crystal & space group & system & method & remark & result & experiment \\
\hline
K$_{2}$MnS$_{2}$ & Ibam, #72 & -1.6% [100] uniaxial strain & PBEsol & doubtful & electron effective mass 4.28 m_e & - \\
Cr$_{2}$Pd$_{3}$C & P4$_{3}$32, #212 & - & PBE & - & computed gap between filled and empty bands at the mesh's k-points, which can be wider than the band gap (0 if under 0.1 eV) 0.00 eV & - \\
Al$_{2}$Se$_{2}$Te & R3m, #160 & - & LDA & - & lowest optical phonon at the zone centre (negative if imaginary) -66.18 cm⁻¹ & - \\
indium(III) phosphide & - & -1.5% [110] uniaxial strain & GW (G0W0@LDA) & - & computed smallest direct gap 1.193 eV & unstrained InP (sphalerite, F-43m): band gap = 1.35 eV (at Γ) \\
ordered Zr$_{0.5}$Ti$_{0.5}$Pb & Pmma, #51 & - & PBE & - & density of states within about 0.4 eV of the Fermi level 0.650 states/eV per atom & - \\
Ge8SSe4Te3 & Pm & - & rev-vdW-DF2 & - & volume 25.0 Å³/atom & - \\
gallium(II) telluride & - & 2D slab & PBE & - & electron effective mass 0.28 m_e & - \\
2H-SiC & P63mc & - & PET-OMat-S (machine-learned potential) & without LO-TO splitting & highest zone-center phonon 810 cm-1 & SiC (3-layer polytype, F-43m): highest zone-centre phonon = 795 cm⁻¹ (Raman) \\
V$_{3}$B$_{4}$ & Immm, #71 & biaxially strained by +1% in the (010) plane & r2SCAN & - & density of states within about 0.2 eV of the Fermi level 0.387 states/eV per atom; energy relative to the unstrained cell 3.534 meV/atom; mean in-plane stress, positive in tension 6.675 GPa & - \\
Mn$_{2}$ZrTiO$_{6}$ & R3, #146 & - & PBEsol & - & volume 11.2 Å³/atom & - \\
Ag$_{6}$Cu$_{6}$Sn$_{3}$Sb & Pmm2, #25 & - & MACE-MPA-0 (machine-learned potential) & without LO-TO splitting & highest zone-center phonon 162 cm-1 & - \\
ordered Sc$_{0.5}$In$_{0.5}$N & R$\bar{3}$m, #166 & - & PET-MAD-S 1.6 (machine-learned potential) & - & lowest optical phonon at the zone centre (negative if imaginary) 104.7 cm⁻¹ & - \\